Calculated properties

| Crystal | Space group | System | Theory | Remark | Result | expt. |
|---|---|---|---|---|---|---|
| CdZn7S6Te2 | P3m1, trigonal | ε_biax = +0.5% in the (11-20) plane | HSE06@PBE | - | calculated VBM–CBM gap 0.91 eV | - |
| Nb4AsP3 | C2, monoclinic | ε_biax = -0.8% in the (001) plane | PBEsol | - | unit-cell edge length a 4.700 angstrom; unit-cell parameter b 11.27 angstrom; lattice parameter c 4.753 angstrom; D_calc 7.119 g/cc; average nearest-neighbor distance 2.510 angstrom; shortest bond length from As to its first coordination sphere 2.538 angstrom | - |
| ZrSiO4 | I41/amd, tetragonal | ε_biax = -1.5% in the (001) plane | PET-OMat-S (machine-learned potential) | - | volume per atom 11.0 Å³/atom | unstrained ZrSiO4 (I41/amd): volume 10.99 Å³/atom (diffraction) |
| PdNi | Pmmn, orthorhombic | treated as non-magnetic | LDA | - | relative energy E_rel (FM-initialized state taken as zero) 50.54 meV per Ni atom | - |
| NbO2 | C2/m, monoclinic | ε_biax = +2.4% in the (100) plane, all other strains zero | AM05 | - | calculated VBM–CBM gap 0.00 eV | unstrained NbO2 (I41/a): band gap 0.88 eV |
| Pb2CdSn3Te6 | P4/mmm, tetragonal | - | MACE-MPA-0 (machine-learned potential) | - | lowest optical phonon frequency at Γ (imaginary shown as negative) -44.01 1/cm | - |
| BiSbTe3 | R3m, rhombohedral | at 2 gigapascals | r²SCAN | doubtful: the k-mesh, or the interpolation on it, may be too coarse | electronic density of states near the Fermi level (within about 0.2 eV) 0.420 states/eV per atom | - |
| YPt4B | P6/mmm, hexagonal | - | PET-OMat-S (machine-learned potential) | - | elastic constant C44 44.70 GPa; Poisson's ratio (Hill) 0.341; longitudinal wave velocity of the polycrystalline aggregate 4.247 km/s; v_t (polycrystal) 2.088 km/s; Debye temperature from elastic constants 274.8 K | - |
| Cu2ZnTiS4 | Pmn21, orthorhombic | - | PBE0 | - | calculated direct band gap 2.611 eV | - |
| SiO2 | Imma, orthorhombic | ε_biax = +0.8% in the (100) plane | PBE | - | volume per atom 19.2 Å³/atom | unstrained SiO2 (P3221): volume 12.57 Å³/atom (diffraction) |
| Cd2HgSe3 | P3m1, trigonal | - | PBEsol+D3(BJ) | - | volume per atom 27.3 Å³/atom | - |
| Ca2ZrTiO6 | P4/mmm, tetragonal | - | WC | - | calculated VBM–CBM gap 2.42 eV | - |
| HfZrO4 | P21/c, monoclinic | - | PBE | - | volume per atom 12.9 Å³/atom | - |
| alpha-GeTe | R3m, rhombohedral | - | PBEsol | - | elastic constant C33 55.92 GPa; elastic constant C44 41.05 GPa; Poisson's ratio (Hill) 0.197; longitudinal wave velocity of the polycrystalline aggregate 3.721 km/s; v_t (polycrystal) 2.287 km/s; Debye temperature from elastic constants 253.1 K | Poisson's ratio 0.27 (resonant ultrasound spectroscopy at room temperature), longitudinal speed of sound 3437 m/s, transverse speed of sound 1.8 km/s (polycrystal, resonant ultrasound spectroscopy), Debye temperature 205 K (trigonal, distorted NaCl, calorimetric, three-dimensional Debye fit, 50 K to room temperature) |
| GeZn3O4 | P3m1, trigonal | - | SevenNet-0 (machine-learned potential) | - | elastic constant C11 126.8 GPa; elastic constant C12 105.8 GPa; elastic constant C13 67.86 GPa; elastic constant C33 160.4 GPa; elastic constant C44 -237.2 GPa | - |
| Sn5STe4 | I4/mmm, tetragonal | uniaxial strain ∥ [001]: +0.75% | PBE | - | unit-cell edge length a 4.464 angstrom; lattice parameter c 31.73 angstrom; D_calc 5.967 g/cc; average nearest-neighbor distance 3.075 angstrom; shortest bond length from Te to its first coordination sphere 3.155 angstrom; largest Te–ligand distance in the first coordination shell 3.394 angstrom | - |
| GaAlO3 | R3m | - | HSE06@PBE | - | calculated direct band gap 4.684 eV | GaAlO3 (alloy, R-3c): band gap 6.45 eV (film, XPS energy-loss onset) |
| Pb2ZrSnS6 | Cm | - | MACE-MPA-0 (machine-learned potential) | doubtful: it relaxed to a cell whose proportions differ from the given one's by over 8% | ΔE_f -0.69 eV atom⁻¹ | - |
| GaB2N2Sb | Cm, monoclinic | at 2 gigapascals | rVV10 | - | volume per atom 17.8 Å³/atom | - |
| MnBi2S4 | - | nanosheet, biaxially strained in plane by +0.5% | PBEsol | - | total magnetic moment per atom 0.71 μB per atom | - |
| In3GaTe2Se2 | F222, orthorhombic | - | PET-OMat-S (machine-learned potential) | - | lowest optical phonon frequency at Γ (imaginary shown as negative) -49.69 1/cm | - |
| Pd4InBi | P-6m2, hexagonal | at 8 gigapascals | PBEsol | - | calculated VBM–CBM gap 0.00 eV | - |
| TaWCo6 | P4/mmm, tetragonal | ε_biax = +1.6% in the (001) plane | LDA | - | electronic density of states near the Fermi level (within about 0.2 eV) 1.014 states/eV per atom | - |
| In2GaAlO6 | R3, rhombohedral | ε_biax = +1.2% in the (0001) plane | PBEsol | - | unit-cell edge length a 5.299 angstrom; lattice parameter c 13.62 angstrom; D_calc 6.354 g/cc; average nearest-neighbor distance 1.988 angstrom; shortest bond length from In to its first coordination sphere 2.094 angstrom; largest In–ligand distance in the first coordination shell 2.301 angstrom | - |
| K3NaCr2O8 | P-3m1 | +2% uniaxial strain along [0001] | SevenNet-0 (machine-learned potential) | - | energy relative to the unstrained structure 0.913 meV atom⁻¹; tension-positive uniaxial stress 0.856 GPa | - |
| Sb2TaNbS8 | - | sheet | HSE06+D3(BJ)-ATM | - | vacuum work function 5.62 eV | - |
| CsRbMg2F6 | P-6m2 | - | LDA | - | electron band mass 0.47 m0 | - |
| corundum-type Ti2O3 | R-3c | +3% biaxial strain in the (0001) plane | PBEsol | - | strain perpendicular to the (0001) plane -3.142 % | - |
| rock-salt TaC | - | uniaxial strain ∥ [111]: -2% | rev-vdW-DF2 | - | volume per atom 11.0 Å³/atom | unstrained TaC (Fm-3m): volume 11.04 Å³/atom (diffraction) |
| 4H-ZnS | - | starting from P63mc structure 1 | PBE | without LO-TO splitting | highest Γ-point phonon frequency 325 1/cm | ZnS (F-43m): highest zone-centre phonon 278 cm⁻¹ (at 16 K, by Raman scattering) |
| TaNb2N3 | Cmmm, orthorhombic | - | PBEsol | - | ΔE_f -1.17 eV atom⁻¹ | - |
| HfPt6Si6 | P6/mmm, hexagonal | - | PBE | doubtful | electronic density of states near the Fermi level (within about 0.4 eV) 0.460 states/eV per atom | - |